crystal  space group  case  method  remark  result  measured
Al4Mo  Cm  -  DFT (PBEsol)  -  volume 15.9 Å³ per atom  -
SnMo3S5Se3  P3m1  -  rVV10  -  calculated gap between filled and empty levels 0.017 eV  -
TaHf2S3Se3  -  substitutional vanadium on the Ta site in a sheet, 25% V doping  DFT (PBEsol)  doubtful  work function 5.10 eV  -
Gd2O3  -  (11-20) film, thickness of about 7 Å, with substitution of the outermost Gd by Ga  HISS  -  electron affinity 4.15 eV  -
Fe4La2AsPN2  Amm2  -  DFT (PBEsol)  doubtful: it relaxed to a cell whose proportions differ from the given one's by over 8%  density of states within about 0.4 eV of the Fermi level 0.758 states/eV per atom; shear modulus (Hill average) 93.47 GPa; Young's modulus (Hill average) 236.3 GPa; highest zone-centre vibration of the computed cell 804.8 cm⁻¹; largest spin moment on one atom 0.320 μB; energy of mixing from LaFe2PN and LaFe2AsN in the Cmcm structure 1.877 meV/atom  -
Al2GaInP4  P222_1  substitutional Sn on the Ga site, substitution level 1/4  r2SCAN meta-GGA  -  lattice constant a 5.624 Å; lattice constant b 11.14 Å; lattice constant c 5.621 Å; mean distance from the doped site to its 4 nearest neighbours 2.544 Å; change in volume per atom 1.599 %  -
PdPtMg3  -  (001) film, thickness ≈ 9 Å, indexed as {110} in the underlying tetragonal cell  HSE06 hybrid DFT  -  calculated band gap 0.00 eV  -
Zn2Pd3Pt2  C2/m  (100) slab, d_slab = 8.7 Å  DFT (PBEsol)  -  surface energy 1.96 J/m²  -
AuAg3Ta6  Amm2  -  SevenNet-l3i5 (machine-learned potential)  -  energy of formation 0.05 eV per atom  -
CuAg3  P4/nmm  (100) slab, d_slab = 7.1 Å  DFT (PBEsol)  -  surface energy 1.29 J/m²  -
Ta4SnC2As  P-6m2  neutral Sn-on-As antisite, 32-atom cell  HSE06 hybrid DFT  -  density of states within about 0.4 eV of the Fermi level 0.327 states/eV per atom  -
Pt8Co3Fe5  Pm  -  r2SCAN meta-GGA  -  density of states within about 0.4 eV of the Fermi level 0.545 states/eV per atom; spin polarisation near the Fermi level -46.63 %; largest spin moment on one atom 3.380 μB  -
Ca3Sn  P63/mmc  (10-11) surface, 8.2 Å film  SOGGA  -  work function 3.06 eV  -
In4Mg4Ba5  P-1  neutral H interstitial defect, 26-atom host supercell  HSE06 hybrid DFT  -  density of states within about 0.4 eV of the Fermi level 0.662 states/eV per atom  -
CoAgCu4  P4mm  (110) surface, 5.5 Å film  HISS  -  density of states within about 0.2 eV of the Fermi level 0.227 states/eV per atom; largest spin moment on one atom 2.332 μB  -
Ga5PSb4  Imm2  (100) surface, 4.2 Å film  sX-LDA  -  calculated band gap 1.47 eV  -
ZnCd4O5  R3m  (11-20) slab, d_slab = 3.5 Å  HSE06 hybrid DFT  -  calculated smallest direct gap 2.327 eV  Cd0.8Zn0.2O (alloy, Fm-3m): optical gap 2.52 eV (film, Optical gap)
GaAgSc  -  (100) film, t_film ≈ 9 Å, surface ∥ parent {11-20}_hex  DFT (PBEsol)  -  density of states within about 0.2 eV of the Fermi level 0.733 states/eV per atom  -
Sn2In6Mg  P-3m1  -  HSE06 hybrid DFT  doubtful: it includes the strain energy of another functional's geometry  energy of formation 0.03 eV per atom  -
Si3GeC2  Cmc2_1  -  r2SCAN meta-GGA  -  mean distance from Ge to its 4 nearest neighbours 2.328 Å  -
Al2MoWN4  P3m1  (11-20) slab, d_slab = 4.5 Å  HSE06 hybrid DFT  -  ionization potential 3.70 eV  -
Hf4O5  I4/m  -  r2SCAN meta-GGA  -  energy of formation -2.80 eV per atom  -
La6GaSb2  P-62m  -  DFT (PBEsol)  -  bulk modulus 53 GPa  -
Pd7ScAs2  I4/mmm  (100) slab, d_slab = 6.0 Å  HISS  -  work function 4.40 eV  -
In8PAs3Sb4  Pmm2  -  DFT (PBEsol)  -  bulk modulus 50 GPa  -
Sc6SnGeS4  C2/m  -  DFT-LDA  doubtful: it includes the strain energy of another functional's geometry  energy of mixing from Sc3GeS2 and Sc3SnS2 in the P-3m1 structure 36.11 meV/atom  -
Ni5Rh4  -  (100) film, thickness ≈ 8 Å, indexed as {110} in the underlying cubic cell, Fe substituted for the outermost Ni  r2SCAN meta-GGA  doubtful  work function 4.22 eV  -
LaCoNi  P-6m2  Zn substituting for Co, 1 in 8  DFT (PBEsol)  -  substitution energy -0.43 eV  -
InGaS3  Cmc21  -  rev-vdW-DF2  -  median energy of the optical transitions 5.243 eV  -
NbIr3  Pm-3m  Bi substituting for Ir, 1 in 24  r2SCAN+SOC  -  density of states within about 0.4 eV of the Fermi level 0.400 states/eV per atom  -
TaRh  P4/mmm  (101) surface, 9.1 Å film  HSE06 hybrid DFT  doubtful: the cells may differ in a second way, such as a distortion that only some of them made, so their differences needn't come from the stated change  work function 4.64 eV  -
Cr2Ta2C3  C2/m  (001) surface, 9.7 Å film  PBEsol+SOC  -  density of states within about 0.2 eV of the Fermi level 0.564 states/eV per atom; largest spin moment on one atom 0.896 μB; largest orbital moment on one atom, in size 0.004 μB  -